{"formula": "Al4P2AsSb", "sg": "P-42m", "xc": "GGA-PBEsol", "elastic constant C13 [GPa]": 54.91, "elastic constant C33 [GPa]": 107.7, "elastic constant C44 [GPa]": 49.41, "Poisson's ratio (Hill average)": 0.274, "Vickers hardness (empirical estimate) [GPa]": 5.835, "longitudinal speed of sound in a polycrystal [km/s]": 6.141}
{"formula": "Ca2SSe", "sg": "P4/mmm", "case": "biaxial ε_∥ = -1.5%, (001) plane", "xc": "PET-OMat-S+D3(BJ) (machine-learned potential)", "energy relative to the unstrained cell [meV/atom]": 5.020, "mean in-plane stress, positive in tension [GPa]": -2.352}
{"formula": "Tl2ZnCl2", "sg": "I4/mmm", "xc": "GGA-PBEsol", "calculated smallest direct gap [eV]": 2.176}
{"formula": "In2S3", "sg": "R-3", "observed": "In2S3 (β, I41/amd): band gap 2.1 eV (indirect)", "xc": "HSE12+SOC", "calculated band gap [eV]": 1.70}
{"formula": "Zr3HfO8", "sg": "C222", "xc": "r2SCAN meta-GGA", "density [g/cm³]": 5.625, "mean distance to the nearest neighbour [Å]": 2.067, "lattice constant a [Å]": 5.669, "lattice constant b [Å]": 10.66, "lattice constant c [Å]": 5.669, "mean distance from the Zr site to its 6 nearest neighbours [Å]": 2.099}
{"formula": "CsIF6", "sg": "R-3m", "xc": "mBEEF", "formation energy [eV per atom]": -2.11}
{"formula": "Cu2Ba2O3", "sg": "C2/m", "xc": "r2SCAN meta-GGA", "remark": "doubtful", "hole mass (harmonic mean over directions) [m_e]": 3.946}
{"formula": "Mg3CdHgSeTe4", "sg": "Cm", "xc": "vdW-DF-cx", "volume [Å³ per atom]": 32.7}
{"formula": "ZrTiGe", "sg": "Ima2", "xc": "MACE-MPA-0 (machine-learned potential)", "remark": "without LO-TO splitting", "highest zone-center phonon [cm⁻¹]": 212}
{"formula": "PdAg", "sg": "P4/mmm", "case": "superlattice period 3 + 3", "xc": "r2SCAN meta-GGA", "volume [Å³ per atom]": 16.0}
{"formula": "Zn3Cd4Se7", "sg": "R3m", "xc": "GGA-PBEsol", "calculated smallest direct gap [eV]": 0.561}
{"formula": "Ga2TiMg5", "sg": "C222", "xc": "SOGGA", "volume [Å³ per atom]": 18.9}
{"formula": "YTeF", "sg": "Cmcm", "xc": "GGA-PBEsol", "mean electronic relative permittivity": 6.673, "long-wavelength refractive index (mean over directions)": 2.583}
{"formula": "Al2YCu3O6", "sg": "C2/m", "xc": "optPBE-vdW", "remark": "doubtful: the cell and its end members may not have kept one structure", "energy of mixing from CuAlO2 and CuYO2 in the R-3m structure [meV/atom]": 78.38}
{"formula": "AlP", "sg": "P-6m2", "xc": "HSE06 hybrid DFT", "density of states within about 0.2 eV of the Fermi level [states/eV per atom]": 0.234, "mean Fermi velocity [10⁵ m/s]": 14.06}
{"formula": "Sc3CoIn2", "sg": "P4/mmm", "case": "+1.2% biaxial strain in the (110) plane", "xc": "GGA-PBEsol", "magnetic moment [μB per atom]": 0.05}
{"formula": "RhAgCdH6", "sg": "F-43m", "xc": "GGA-PBEsol", "hole mass (harmonic mean over directions) [m_e]": 0.761, "shear modulus (Hill average) [GPa]": 4.61, "Young's modulus (Hill average) [GPa]": 13.58, "elastic constant C11 [GPa]": 100.1, "elastic constant C12 [GPa]": 74.81}
{"formula": "Pb4SSe2Te", "sg": "R3m", "case": "at 2 GPa", "xc": "HSE06 hybrid DFT", "lowest optical phonon at the zone centre (negative if imaginary) [cm⁻¹]": 36.70}
{"formula": "SnGe2Sb2Te6", "sg": "R3m", "case": "P = 6 GPa", "xc": "MS-PBEl", "calculated band gap [eV]": 0.00}
{"formula": "WZ AlAs", "case": "-3.6% strain applied along the [0001] axis", "xc": "SG4", "energy relative to the unstrained cell [meV/atom]": 12.15, "uniaxial stress, positive in tension [GPa]": -4.674}
{"formula": "Hg2Cd3Se5", "sg": "I-4m2", "case": "+1% strain applied along the [100] axis", "xc": "MACE-MPA-0+D3(BJ) (machine-learned potential)", "energy relative to the unstrained cell [meV/atom]": 0.271, "uniaxial stress, positive in tension [GPa]": 0.292}
{"formula": "GaZr4N3", "sg": "Pm-3m", "xc": "HSE06 hybrid DFT", "lowest optical phonon at the zone centre (negative if imaginary) [cm⁻¹]": 116.6}
{"formula": "Y2SiMoO8", "sg": "I-4", "case": "biaxial ε_∥ = +2.4%, (001) plane", "xc": "r2SCAN+D3(BJ)-ATM", "remark": "without LO-TO splitting", "highest zone-center phonon [cm⁻¹]": 880}
{"formula": "AlGa2N2P", "sg": "Imm2", "xc": "HSE06 hybrid DFT", "longest distance from Ga to its first shell of neighbours [Å]": 2.019}
{"formula": "stannite SnHgCu2Te4", "observed": "thermal conductivity 1.1 W/(m K) (295 K, less the electrons' part, lattice part)", "xc": "r2SCAN meta-GGA", "remark": "doubtful", "mean lattice thermal conductivity at 300 K [W/(m K)]": 2.503, "lattice thermal conductivity across the c axis at 300 K [W/(m K)]": 2.705}
{"formula": "Gd3ScS", "sg": "Pm-3m", "xc": "HSE06 hybrid DFT", "elastic constant C44 [GPa]": 27.33, "largest spin moment on one atom [μB]": 7.319, "Poisson's ratio (Hill average)": 0.242, "longitudinal speed of sound in a polycrystal [km/s]": 4.168, "transverse speed of sound in a polycrystal [km/s]": 2.432, "elastic Debye temperature [K]": 256.6}
{"formula": "double perovskite TaAlSr2O6", "sg": "Fm-3m", "case": "+1.2% strain applied along the [001] axis", "xc": "PET-OMat-S (machine-learned potential)", "volume [Å³ per atom]": 12.2}
{"formula": "lime (CaO)", "case": "+0.8% strain applied along the [110] axis", "observed": "unstrained CaO (Fm-3m): density 3.32 g/cm³ (theoretical density)", "xc": "r2SCAN meta-GGA", "density [g/cm³]": 3.364, "mean distance to the nearest neighbour [Å]": 2.394, "shortest distance from Ca to its first shell of neighbours [Å]": 2.394, "longest distance from Ca to its first shell of neighbours [Å]": 2.405, "mean transverse strain [%]": -0.174}
{"formula": "Au4Cr", "sg": "C2/m", "xc": "GGA-PBEsol", "shortest distance from Cr to its first shell of neighbours [Å]": 2.828, "longest distance from Cr to its first shell of neighbours [Å]": 2.877}
{"formula": "ZrBaSi2O7", "sg": "C2", "xc": "MACE-MPA-0 (machine-learned potential)", "volume [Å³ per atom]": 14.0}
{"formula": "Al3CoRu2", "sg": "P4/mmm", "xc": "HSE06 hybrid DFT", "density of states within about 0.2 eV of the Fermi level [states/eV per atom]": 0.352, "shear modulus (Hill average) [GPa]": 132.7, "Young's modulus (Hill average) [GPa]": 329.8, "elastic constant C11 [GPa]": 387.2, "elastic constant C12 [GPa]": 115.5, "elastic constant C13 [GPa]": 131.9}
{"formula": "CdZnRb2OSe2", "sg": "Cm", "xc": "r2SCAN meta-GGA", "electron effective mass [electron masses]": 0.23}